How well do first-principles methods describe C6H9N3O2 (P212121)?

Volume: experiment: 8.93 Å³/atom (295 K, diffraction) | calculated: r²SCAN+rVV10 8.38 Å³/atom